Computed values

Within r2SCAN, Ba3Fe3N5 (#2) is found to have a heat of formation of -0.56 eV atom⁻¹.

Lu4PuN5 (#139) was studied in r2SCAN, where its heat of formation equals -1.95 eV atom⁻¹.

Within r2SCAN, LiThAlSi2 (#119) is found to have a heat of formation of -0.50 eV atom⁻¹.

Cs2PtBr2F4 (#139) was studied in r2SCAN+rVV10, where its heat of formation equals -2.00 eV atom⁻¹.

Within r2SCAN, K4CePa3N8 (#166) is found to have a heat of formation of -1.24 eV atom⁻¹.

Sr2NiReO6 (#87) was studied in r2SCAN+U, where its heat of formation equals -2.41 eV atom⁻¹.

Within r2SCAN+rVV10, Cs3Pa3ZrTe8 (R-3m) is found to have a heat of formation of -1.15 eV atom⁻¹.

Within r2SCAN, MnPd8Ga2 (#12) is found to have a heat of formation of -0.46 eV atom⁻¹.

Within r2SCAN, Zr4NbN4 (I4/m) is found to have a heat of formation of -1.68 eV atom⁻¹.

Within r2SCAN, Sc6AuAl3 (#11) is found to have a heat of formation of -0.46 eV atom⁻¹.

Pu2Te4O11Cl2 (#2) was studied in r2SCAN, where its heat of formation equals -1.83 eV atom⁻¹.

Within r2SCAN, ErPt3 (Pm-3m) is found to have a heat of formation of -1.15 eV atom⁻¹. Experiment gives it a formation enthalpy of -370 kJ/mol (give or take 0.019, by direct synthesis calorimetry).